Calculations on the (1-10) surface plane of triclinic C$_{2}$H$_{6}$B$_{2}$F$_{2}$ [P-1] with r2SCAN+D4 yield a γ$_{surf}$ of 0.09 J/m².

Calculations on monoclinic Ti$_{3}$Nb$_{3}$W$_{2}$O$_{16}$ [C2] with optB86b-vdW yield a magnetization M of 0.00 Bohr magnetons per atom.

With r2SCAN, we obtain for Ba2AgInP2H2 [Pmna] a mass density of 5.28 g/cm^3, a formation energy with respect to competing phases of 24 meV/atom and a cohesive energy E$_{c}$ of 3.29 eV/atom.

Calculations on rhombohedral LiSrPbReO$_{6}$ [R3] (gap: HSE06, wavelength: 288, period: 116, width: 35, height: 174) with Meep, on r2SCAN with the gap of HSE06 yield a WGP extinction ratio at 288 nm of 47.4 dB and a WGP transmission T (λ = 288 nm) of 40 %.

Calculations on orthorhombic Al$_{3}$SbTe$_{3}$ [Amm2] with r2SCAN+rVV10 yield a formation energy from the elements of -0.37 eV/atom.

With HSE06, we obtain for rhombohedral LiVMoO$_{6}$ [R3] a computed energy gap of 3.80 eV.

With r2SCAN, we obtain for the (001) surface of Pt2InSbSe2 [P21] a γ$_{surf}$ of 0.46 J/m².

With r2SCAN, we obtain for monoclinic CaSiTeO$_{6}$ [P2$_{1}$/c] a formation energy from the elements of -2.12 eV/atom.

With r2SCAN+U, we obtain for monoclinic AgFeGe$_{2}$O$_{6}$ [C2/c] a shear modulus μ of 50 GPa and a Young's modulus E of 130 GPa.

With r2SCAN+U, we obtain for Cs3NiO2(O2) [P-1] a shear modulus μ of 9 GPa and a Young's modulus E of 23 GPa.

With r2SCAN, we obtain for orthorhombic YAg [Cmcm] a cell volume per atom of 24.6 A^3/atom. Experiment gives YAg (Pm-3m) a volume of 23.70 Å³/atom (diffraction).

With r2SCAN+rVV10, we obtain for LuTe [P-6m2] a shear modulus μ of 45 GPa and a Young's modulus E of 112 GPa.

With HSE06, we obtain for orthorhombic CsTlP$_{2}$S$_{6}$ [Imm2] a computed energy gap of 2.86 eV.

With r2SCAN, we obtain for hexagonal SrAuSb [P6$_{3}$/mmc] a shear modulus μ of 31 GPa and a Young's modulus E of 77 GPa.

With r2SCAN, we obtain for rhombohedral ordered ScTe$_{0.5}$S$_{0.5}$ [R3m] a cell volume per atom of 21.2 A^3/atom.

With PBEsol, with the gap widened to HSE06's, we obtain for ZnTe [F-43m] (carriers: holes) an ε$_{∞}$ (scissor-corrected to the HSE06 gap) of 7.5 and a static dielectric constant with the band gap corrected to the HSE06 value of 10.0.